Calculated properties

| formula | symmetry | case | experimental value | functional | remark | result |
|---|---|---|---|---|---|---|
| In$_2$CTe | #8 | - | - | DFT (PBE) | - | lattice constant a 6.927 Å; b 3.999 Å; unit-cell edge length c 7.699 Å; density ρ 6.027 g cm⁻³; mean distance to the closest neighbouring atom 2.388 Å; mean bond length at the Te site for 4-fold coordination 2.912 Å |
| HfTaC$_2$ | #166 | titanium incorporated on the hafnium sublattice, sublattice concentration 1/7 | - | DFT-LDA | - | substitution energy 0.34 eV |
| In$_7$P$_2$As$_5$ | #160 | neutral arsenic vacancy defect (site 2 of 5), cell size N$_{atoms}$ = 42 | - | DFT (r2SCAN) | - | average outward displacement of the defect's nearest neighbors -0.311 Å; maximum change in position of a host atom 0.344 Å |
| 1T-HfSe2 | P-3m1 | - | band gap 1.13 eV (1T octahedral layered) | LDA (VWN) | doubtful: the gap is so narrow that the bands may be crossed or inverted | calculated electronic band gap 0.12 eV |